First-principles data

1. ZrMnAs2 (P4/nmm): DFT (r2SCAN) Mn quadrupolar coupling constant CQ (absolute value) 33.7 MHz, highest pure quadrupole resonance frequency of manganese 10.1 MHz
2. triclinic C15H11NO2S (P-1): r²SCAN+rVV10 S quadrupolar coupling constant CQ (absolute value) 57.4 MHz, highest pure quadrupole resonance frequency of sulfur 31.6 MHz
3. HfTiFe4 (P-3m1): DFT (r2SCAN) Ti quadrupolar coupling constant CQ (absolute value) 3.28 MHz, highest pure quadrupole resonance frequency of titanium 0.703 MHz
4. tetragonal ScPt9Sb2 (P4/mmm): DFT (r2SCAN) Sb quadrupolar coupling constant CQ (absolute value) 34.7 MHz, highest pure quadrupole resonance frequency of antimony 10.4 MHz
5. orthorhombic Cs2ScGaSe4 (Fddd): r²SCAN+rVV10 Sc quadrupolar coupling constant CQ (absolute value) 5.30 MHz, highest pure quadrupole resonance frequency of scandium 1.05 MHz, Ga-site Vzz -2.20 ×10²¹ V/m², EFG asymmetry parameter η at the Ga site 0.16, Ga quadrupolar coupling constant CQ (absolute value) 9.11 MHz, highest pure quadrupole resonance frequency of gallium 4.57 MHz
6. monoclinic CaMg2At6 (C2/m): r²SCAN+rVV10 Mg quadrupolar coupling constant CQ (absolute value) 0.351 MHz, highest pure quadrupole resonance frequency of magnesium 0.094 MHz
7. rhombohedral TiMoC2 (R3m): DFT (r2SCAN) Mo quadrupolar coupling constant CQ (absolute value) 3.89 MHz, highest pure quadrupole resonance frequency of molybdenum 1.17 MHz
8. rhombohedral Ta2Mn3Ni (R-3m): DFT (r2SCAN) Mn quadrupolar coupling constant CQ (absolute value) 16.2 MHz, highest pure quadrupole resonance frequency of manganese 4.69 MHz, Ni-site Vzz -1.24 ×10²¹ V/m², EFG asymmetry parameter η at the Ni site 0.16, Ni quadrupolar coupling constant CQ (absolute value) 4.86 MHz, highest pure quadrupole resonance frequency of nickel 2.44 MHz
9. tetragonal ThSbSe (P4/nmm): r²SCAN+rVV10 Sb quadrupolar coupling constant CQ (absolute value) 354 MHz, highest pure quadrupole resonance frequency of antimony 106 MHz, Se-site Vzz -6.16 ×10²¹ V/m², EFG asymmetry parameter η at the Se site 0.00
10. monoclinic lithium indium diphosphate (P21): DFT (r2SCAN) In quadrupolar coupling constant CQ (absolute value) 55.5 MHz, highest pure quadrupole resonance frequency of indium 8.87 MHz
11. CaCuScTe3 (Pnma): r²SCAN+rVV10 Cu quadrupolar coupling constant CQ (absolute value) 3.83 MHz, highest pure quadrupole resonance frequency of copper 1.99 MHz, Sc-site Vzz -0.79 ×10²¹ V/m², EFG asymmetry parameter η at the Sc site 0.10, Sc quadrupolar coupling constant CQ (absolute value) 4.19 MHz, highest pure quadrupole resonance frequency of scandium 0.897 MHz
12. tetragonal Ca2Zn3Ga4Ge (P-4m2): DFT (r2SCAN) Ge quadrupolar coupling constant CQ (absolute value) 27.9 MHz, highest pure quadrupole resonance frequency of germanium 4.65 MHz
13. SrThS3 (Pnma): r²SCAN+rVV10 Th quadrupolar coupling constant CQ (absolute value) 805 MHz, highest pure quadrupole resonance frequency of thorium 238 MHz
14. Hf3Zr3MnBi2 (P-62m): DFT (r2SCAN) Zr quadrupolar coupling constant CQ (absolute value) 31.2 MHz, highest pure quadrupole resonance frequency of zirconium 8.74 MHz, Mn-site Vzz 2.48 ×10²¹ V/m², EFG asymmetry parameter η at the Mn site 0.10, Mn quadrupolar coupling constant CQ (absolute value) 19.8 MHz, highest pure quadrupole resonance frequency of manganese 5.92 MHz
15. LaNiAuAl2 (P4/nmm): DFT (r2SCAN) Ni quadrupolar coupling constant CQ (absolute value) 7.24 MHz, highest pure quadrupole resonance frequency of nickel 3.62 MHz
16. NiCuAs6 (C2/m): DFT (r2SCAN) Cu quadrupolar coupling constant CQ (absolute value) 4.87 MHz, highest pure quadrupole resonance frequency of copper 2.44 MHz
17. monoclinic CsKSiSe3 (C2/m): r²SCAN+rVV10 K quadrupolar coupling constant CQ (absolute value) 1.23 MHz, highest pure quadrupole resonance frequency of potassium 0.669 MHz, Si-site Vzz -3.20 ×10²¹ V/m², EFG asymmetry parameter η at the Si site 0.73
18. tetragonal Lu3Ru2Cu (P4/mmm): DFT (r2SCAN) Cu quadrupolar coupling constant CQ (absolute value) 16.5 MHz, highest pure quadrupole resonance frequency of copper 8.26 MHz
19. tetragonal ScTiAg4 (P4/mmm): DFT (r2SCAN) Ti quadrupolar coupling constant CQ (absolute value) 12.7 MHz, highest pure quadrupole resonance frequency of titanium 2.72 MHz
20. tetragonal HfPd2Cu (P4/mmm): DFT (r2SCAN) Pd quadrupolar coupling constant CQ (absolute value) 90.4 MHz, highest pure quadrupole resonance frequency of palladium 27.1 MHz, Cu-site Vzz 6.63 ×10²¹ V/m², EFG asymmetry parameter η at the Cu site 0.00, Cu quadrupolar coupling constant CQ (absolute value) 35.3 MHz, highest pure quadrupole resonance frequency of copper 17.6 MHz
21. orthorhombic MgAlCrS4 (Imma): DFT (r2SCAN) Al quadrupolar coupling constant CQ (absolute value) 2.74 MHz, highest pure quadrupole resonance frequency of aluminum 0.728 MHz, Cr-site Vzz -2.05 ×10²¹ V/m², EFG asymmetry parameter η at the Cr site 0.06, Cr quadrupolar coupling constant CQ (absolute value) 7.44 MHz, highest pure quadrupole resonance frequency of chromium 3.72 MHz
22. monoclinic AlNSBr3 (P21/c): r²SCAN+rVV10 N quadrupolar coupling constant CQ (absolute value) 2.67 MHz, highest pure quadrupole resonance frequency of nitrogen 2.10 MHz, S-site Vzz 20.3 ×10²¹ V/m², EFG asymmetry parameter η at the S site 0.84, S quadrupolar coupling constant CQ (absolute value) 34.0 MHz, highest pure quadrupole resonance frequency of sulfur 18.9 MHz
23. orthorhombic BaLaPdSe3 (Cmcm): r²SCAN+rVV10 La quadrupolar coupling constant CQ (absolute value) 10.0 MHz, highest pure quadrupole resonance frequency of lanthanum 2.14 MHz
24. Cs2LiScAs2 (Ibam): r²SCAN+rVV10 Li quadrupolar coupling constant CQ (absolute value) 0.106 MHz, highest pure quadrupole resonance frequency of lithium 0.055 MHz, Sc-site Vzz 3.04 ×10²¹ V/m², EFG asymmetry parameter η at the Sc site 0.90, Sc quadrupolar coupling constant CQ (absolute value) 16.2 MHz, highest pure quadrupole resonance frequency of scandium 3.16 MHz
25. orthorhombic BaIn2GaGe (Imm2): DFT (r2SCAN) Ga quadrupolar coupling constant CQ (absolute value) 20.8 MHz, highest pure quadrupole resonance frequency of gallium 11.7 MHz, Ge-site Vzz 2.15 ×10²¹ V/m², EFG asymmetry parameter η at the Ge site 0.29, Ge quadrupolar coupling constant CQ (absolute value) 10.2 MHz, highest pure quadrupole resonance frequency of germanium 1.68 MHz
26. tetragonal SrZnPH (P4/nmm): DFT (r2SCAN) Zn quadrupolar coupling constant CQ (absolute value) 1.77 MHz, highest pure quadrupole resonance frequency of zinc 0.530 MHz, P-site Vzz -0.41 ×10²¹ V/m², EFG asymmetry parameter η at the P site 0.00, H-site Vzz 0.00 ×10²¹ V/m²
27. orthorhombic In2CrWO8 (Cmmm): r²SCAN+U Cr quadrupolar coupling constant CQ (absolute value) 38.6 MHz, highest pure quadrupole resonance frequency of chromium 19.7 MHz, W-site Vzz 30.2 ×10²¹ V/m², EFG asymmetry parameter η at the W site 0.14
28. CsKCo2Br6 (C2/c): r²SCAN+U+rVV10 K quadrupolar coupling constant CQ (absolute value) 1.08 MHz, highest pure quadrupole resonance frequency of potassium 0.548 MHz, Co-site Vzz 0.67 ×10²¹ V/m², EFG asymmetry parameter η at the Co site 0.57, Co quadrupolar coupling constant CQ (absolute value) 6.78 MHz, highest pure quadrupole resonance frequency of cobalt 1.40 MHz
29. orthorhombic potassium manganate(VII) (Pnma): DFT (r2SCAN) Mn quadrupolar coupling constant CQ (absolute value) 2.69 MHz, highest pure quadrupole resonance frequency of manganese 0.808 MHz; vs lab value: quadrupole coupling 1.95 MHz (for Mn, for ⁵⁵Mn, at 153 K, by nuclear magnetic resonance, on a powder)
30. tetragonal Y2Sc2BiP (I4mm): DFT (r2SCAN) Bi quadrupolar coupling constant CQ (absolute value) 116 MHz, highest pure quadrupole resonance frequency of bismuth 19.4 MHz, P-site Vzz -1.01 ×10²¹ V/m², EFG asymmetry parameter η at the P site 0.00
31. Na5CaTaP4 (Cc): DFT (r2SCAN) Ta quadrupolar coupling constant CQ (absolute value) 377 MHz, highest pure quadrupole resonance frequency of tantalum 76.9 MHz
32. monoclinic Sc8CuGa2 (C2/m): DFT (r2SCAN) Ga quadrupolar coupling constant CQ (absolute value) 14.6 MHz, highest pure quadrupole resonance frequency of gallium 8.13 MHz